* dipotassium peroxide (space group Cmce, #64): PBE0 theoretical band gap 4.74 eV
* caesium tin iodide (space group Pnma, #62): r2SCANh (remark: it relaxed far from the starting structure) theoretical least direct gap 1.22 eV
* tetragonal zircon bismuth vanadium tetraoxide (space group I4$_{1}$/amd, #141): r2SCAN0 isotropic shear modulus 40.2 GPa, isotropic Young's modulus 110 GPa, isotropic Poisson's ratio 0.363, elastic constant C11 214 GPa, elastic constant C12 52.7 GPa, elastic constant C13 97.6 GPa
* Cs$_{5}$P$_{5}$Se$_{12}$ (space group P$\bar{4}$, #81): DFT-r2SCAN lattice constant a 14.173 Å, lattice constant c 7.633 Å; vs lab value: a = 13.968, c = 7.546 Å (292 K, diffraction)
* TbVO4 (space group I41/amd): DFT-PBEsol lattice constant a 7.141 Å, lattice constant c 6.250 Å; vs lab value: a = 7.183, c = 6.331 Å (tetragonal zircon, diffraction)
* stibnite (diantimony trisulfide): vdW-DF-cx formation energy -0.32 eV/atom; vs lab value: formation enthalpy -36 kcal/mol (298 K)
* chalcopyrite ZnSnAs2 (space group I-42d): rev-vdW-DF2 formation energy -0.18 eV/atom; vs lab value: formation enthalpy -58.6 kJ/mol
* Au$_{2}$Zr (space group I4/mmm, #139): HSEsol spin moment of Zr 0.20 μB
* cubic Sc2O3 (space group Ia-3): optB86b-vdW theoretical least direct gap 3.89 eV; vs lab value: band gap 5.7 eV
* ZnHoCsTe$_{3}$ (space group Cmcm, #63): revTPSS formation energy -1.12 eV/atom
* LaNiO2 (space group P4/mmm): HSEsol bulk modulus 170 GPa
* Zr$_{5}$Ge$_{3}$ (space group P6$_{3}$/mcm, #193): rev-vdW-DF2 net magnetic moment 0.00 μB/atom
* Ruddlesden-Popper Zr$_{2}$Ba$_{3}$S$_{7}$ (space group P4$_{2}$/mnm, #136): revPBE theoretical band gap 0.89 eV; vs lab value: band gap 1.28 eV (single crystal, 295 K, photoluminescence peak)
* sperrylite (platinum diarsenide): revPBE volume 18.8 Å³/atom; vs lab value: volume 17.70 Å³/atom (diffraction)
* langbeinite dithallium dicadmium sulfate: MS2 lattice constant a 10.398 Å; vs lab value: a = 10.421 Å (295 K, diffraction)
* Pb$_{3}$B$_{3}$O$_{10}$N (space group Pnma, #62): DFT-HSE06 volume 14.0 Å³/atom; vs lab value: volume 13.46 Å³/atom (293 K, diffraction)